Calculated properties

## TiCo2AsP (space group P3m1), 1 + 1 superlattice
PBEsol results
remark: doubtful: the average over energy may be far from the value at the Fermi level itself, and can even change the other way
N(E) within ~0.4 eV of EF: 0.795 states/eV per atom

## trigonal CTi2 (space group P-3m1)
r2SCAN results
N(E) within ~0.4 eV of EF: 0.781 states/eV per atom

## AlB2-type B2Mg (space group P6/mmm)
N12-SX results
N(E) within ~0.4 eV of EF: 0.185 states/eV per atom

## cubic KO3Ta (space group Pm-3m)
HSE06 results
remark: doubtful
harmonic mean of the directional hole effective masses: 1.397 mₑ

## Sn2CdGeSeSTe2 (space group Pm), 2 + 2 superlattice
r²SCAN+rVV10 results
ρ_calc: 6.005 g/cc
mean NN distance: 2.741 Å
cell length a: 4.411 Å
b lattice parameter: 4.186 Å
lattice parameter c: 23.69 Å
β (conventional cell): 94.37 degrees

## tetragonal HfNNb2 (space group P4/nmm)
HSE06 results
N(E) within ~0.4 eV of EF: 0.606 states/eV per atom

## PdSn4 (space group Ccce)
r2SCAN results
ρ_calc: 7.979 g/cc
mean NN distance: 2.805 Å
cell length a: 6.466 Å
b lattice parameter: 11.61 Å
lattice parameter c: 6.447 Å
mean Pd–neighbor distance (8 nearest neighbors): 2.807 Å
observed: a = 6.441 Å (298 K, Bond X-ray diffractometry, on the paper's own axes)

## cubic PtSi2 (space group Fm-3m)
OFR2 results
mean atomic volume: 15.9 Å3/atom

## tetragonal Ag2MgSnTe4 (space group P-42m)
LDA results
remark: doubtful: it includes the strain energy of another functional's geometry
formation enthalpy: -0.16 eV/atom

## Y2RuZnC (space group P4/mmm)
HISS results
N(E) within ~0.4 eV of EF: 0.233 states/eV per atom

## trigonal Al2As2InN (space group P3m1)
EV93 results
optical reflectance for 589 nm light: 27.30 %
n(589 nm): 3.153
extinction coefficient k at 589 nm: 0.316
n(193 nm): 1.902
extinction coefficient k at 193 nm: 2.425

## hexagonal AlCu5 (space group P-62m)
r2SCAN results
cell length a: 4.430 Å
lattice parameter c: 4.191 Å
ρ_calc: 8.036 g/cc
mean NN distance: 2.555 Å
mean Al–neighbor distance (12 nearest neighbors): 2.563 Å

## MoWGe4 (space group Cmme), 2 + 2 superlattice
r2SCAN results
N(E) within ~0.4 eV of EF: 0.216 states/eV per atom

## CaCoRuSiGe (space group P4mm), 1 + 1 superlattice
SevenNet-l3i5 (machine-learned potential) results
bulk elastic modulus: 96 GPa

## La2Co2NiPt (space group Pmma), 1 + 1 superlattice
PET-OMat-S (machine-learned potential) results
mean atomic volume: 20.3 Å3/atom

## CSeTa2Te, 2D slab, 2L, parallel, top-layer Te over bottom-layer C
rev-vdW-DF2 results
remark: doubtful
electron work function: 5.18 eV

## monoclinic ClO2SbSr (space group P2_1/m)
optB88-vdW results
effective mass of electrons: 0.93 mₑ

## Er2BiSe (space group R-3m)
PBEsol results
formation enthalpy: -1.42 eV/atom

## orthorhombic Ga2InP2Sb (space group Imm2)
PBEsol results
formation enthalpy: -0.20 eV/atom

## ZnSnO3, sheet, two layers, parallel, O over O
HSE12s results
theoretical electronic band gap: 0.15 eV

## monoclinic Fe2GeMn2Sc4Si3 (space group Pm), 2/2 SL
r2SCAN results
N(E) within ~0.4 eV of EF: 0.643 states/eV per atom
spin polarization ratio near the Fermi energy: -17.11 %
largest atomic spin magnetic moment: 3.526 μ_B

## rhombohedral AgAl2CuO4 (space group R-3m), 1/1 SL
MACE-MPA-0 (machine-learned potential) results
formation enthalpy: -2.15 eV/atom

## ZnSiSbAs (space group I212121), 1 + 1 superlattice
r2SCAN results
effective mass of electrons: 0.09 mₑ

## tetragonal Cd6LaY (space group P4/nmm), 2/2 SL
PBEsol results
ρ_calc: 8.163 g/cc
mean NN distance: 3.074 Å
cell length a: 5.057 Å
lattice parameter c: 14.36 Å
mean Y–neighbor distance (8 nearest neighbors): 3.063 Å
mean La–neighbor distance (8 nearest neighbors): 3.139 Å